- orthorhombic Ni10Si2Se3S in Amm2, #38: r²SCAN+D3(BJ) formation energy -0.45 eV/atom
- tetragonal SnIn2Au4Sb(100) surface in I4/mmm, #139, 5.6 Å film: DFT (PBEsol) vacuum work function 4.49 eV
- orthorhombic In4Au3Sb2 in Immm, #71: PET-OMat-S (machine-learned potential) average volume per atom 25.8 Å³/atom
- NiF3, (11-20) film, about 10 Å thick: HSE03 CBM depth below vacuum 8.88 eV
- tetragonal Ca2HFBr2 in P-4m2, #115: AFQMC E_coh 4.039 eV/atom
- trigonal Ga2Cu3NiHf2(11-20) surface in P3m1, #156, 6.2 Å film: DFT (PBEsol) vacuum work function 4.80 eV
- tetragonal Nb5BaO8 in P4/m, #83: hybrid DFT (HSE06) density of electronic states g(E) within roughly 0.4 eV on either side of the Fermi level 0.128 states/eV per atom
- Gadox (gadolinium oxysulphide), nitrogen replacing oxygen (NO), 8.33% N: r²SCAN+rVV10 net magnetic moment of the simulation cell (spin only) 85 μB, largest on-site spin moment 6.793 μB
- monoclinic MnCaCl6 in C2, #5, two-dimensional crystal, 2 layers: PBEsol+DMFT largest persistent d-electron local moment in the paramagnet 3.232 μB, largest instantaneous d-electron local moment 3.442 μB
- orthorhombic Cu2SnS3 (dicopper tin trisulfide) in Cmc21, #36: DFT (PBEsol) average volume per atom 19.5 Å³/atom; vs experiment: Cu2SnS3 (Cc): volume = 20.06 Å³/atom (293 K, diffraction)
- trigonal PdLiRbF6 in P312, #149, neutral hydrogen at an interstitial site (H_i), 27-atom cell: PBEsol+DMFT largest persistent d-electron local moment in the paramagnet 0.898 μB, largest instantaneous d-electron local moment 1.169 μB
- Cu2In2TeSeS2 in P1: DFT (r2SCAN) formation energy -0.51 eV/atom